Simulation summary

[HSEsol] chalcopyrite AgGaS₂, under uniaxial strain of +3% in the [100] direction: calculated band gap = 2.13 eV [lab value: unstrained AgGaS2 (I-42d): band gap 2.73 eV (direct)]
[PET-MAD-S 1.6 (machine-learned potential)] Ag₂SiTe₃ [Imm2, orthorhombic], under uniaxial strain of -1.5% in the [100] direction: energy relative to the unstrained structure = 0.815 meV/atom, stress along the uniaxial loading direction (positive for tension) = -0.499 GPa
[PBEsol+DMFT] Mn3Al5 [Cmmm], +1.5% biaxial strain in the (001) plane, other dimensions held: maximum long-time d-shell magnetic moment in the paramagnetic phase = 2.445 Bohr magnetons, largest unscreened (instantaneous) d-shell local moment = 2.878 Bohr magnetons
[DFT (r2SCAN)] AuIn₂Bi [R3m, rhombohedral]: calculated band gap = 0.00 eV
[evGW@r2SCAN] MgC₂ [P4₂/mnm, tetragonal], biaxially strained by +1.5% in the (110) plane, cell otherwise fixed: calculated band gap = 5.36 eV
[hybrid DFT (HSE06)] CrBO₄ [I-4, tetragonal]: strong optical absorption onset E_onset at 10 μm⁻¹ = 2.768 eV, spectral reflectance at 589 nm = 13.93 %, RI at 589 nm = 2.191, k (589 nm) = 0.000, RI at 193 nm = 2.487, k (193 nm) = 1.068
[hybrid DFT (HSE06)] Rb₂O [I4₁/amd, tetragonal]: calculated minimum direct energy gap = 0.764 eV
[PET-MAD-S 1.6 (machine-learned potential)] InGa₃PSb₃ [Amm2, orthorhombic], -1.5% biaxial strain parallel to (100): atomic volume = 27.4 Å^3/atom
[r2SCAN+D3(BJ)] COSe [R3m], on the lattice of COS: isotropic shear modulus μ (Hill approximation) = 6.82 GPa, Hill-averaged Young's modulus = 17.44 GPa, single-crystal elastic constant C11 = 18.95 GPa, single-crystal elastic constant C12 = 8.12 GPa, single-crystal elastic constant C13 = 3.65 GPa
[SevenNet-l3i5 (machine-learned potential)] TaZn₂ [Fd-3m, cubic]: isotropic shear modulus μ (Hill approximation) = 54.71 GPa, Hill-averaged Young's modulus = 145.7 GPa, single-crystal elastic constant C11 = 226.6 GPa, single-crystal elastic constant C12 = 102.7 GPa, single-crystal elastic constant C44 = 50.36 GPa, ν_VRH = 0.331
[rVV10] C22H18O2 [P-1], at 1 GPa (remark: doubtful): c-axis length = 10.21 angstrom [lab value: C22H18O2 (P-1): a = 8.128, b = 9.465, c = 10.758 Å (single crystal, 100 K, single-crystal X-ray diffraction, on the paper's own axes)]
[TM] PtCoNi₂Al₄ [Amm2, orthorhombic]: magnetic moment per atom = 0.13 μB/atom
[DFT (PBEsol)] MnB₄ [Pnnm, orthorhombic]: d_max from B to its first coordination shell = 2.133 angstrom
[DFT (PBEsol)] FeCo [R-3m]: crystal density = 8.875 g/cc, mean nearest-neighbor separation = 2.473 angstrom, length of lattice vector a = 2.480 angstrom, c-axis length = 12.10 angstrom, ⟨dNN⟩ (Co site, 12-fold coordination) = 2.476 angstrom [lab value: FeCo (wairauite, Pm-3m): density 8.2 g/cm³]
[DFT (r2SCAN)] CoIn₃ [P4₂/mnm, tetragonal], +2.25% [110] uniaxial strain, lateral dimensions fixed: calculated band gap = 0.00 eV
[MACE-MPA-0 (machine-learned potential)] Ba2BiTaO6 [R-3]: atomic volume = 16.3 Å^3/atom
[r2SCAN+SOC] Tl₂MgBr₂Cl₂ [I4/mmm, tetragonal]: hole conductivity effective mass (directional harmonic mean) = 0.827 m_e
[rVV10] AuCu3-type USn₃ (remark: not the ground state): near-Fermi-level density of states (DOS, window half-width ≈ 0.2 eV) = 1.814 states/eV per atom, Fermi velocity averaged over the Fermi surface = 2.307 10⁵ m/s
[vdW-DF3-opt2] Ta₄AlGe [I422, tetragonal] (remark: doubtful: it includes the strain energy of another functional's geometry): enthalpy of formation = -0.25 eV/atom
[DFT (r2SCAN)] ZrNiSi [P6₃mc, hexagonal], same cell size and shape as ZrPdSi: mean nearest-neighbor separation = 2.576 angstrom, ⟨dNN⟩ (Ni site, 7-fold coordination) = 2.600 angstrom
[DFT (r2SCAN)] Zn₃WN₄ [I-42m, tetragonal]: enthalpy of formation = -0.42 eV/atom
[DFT (r2SCAN)] Y6ScInN8 [C2/m]: effective mass of electrons = 0.29 m_e
[DFT (LDA)] CrAsSiO [Pmma, orthorhombic]: magnetic moment per atom = 0.59 μB/atom
[DFT (r2SCAN)] coesite (SiO₂): effective mass of electrons = 0.47 m_e [lab value: SiO2 (amorphous): electron mass 0.5 m_e (film, tunnelling effective mass, thermally grown thin oxide, Fowler-Nordheim tunnelling)]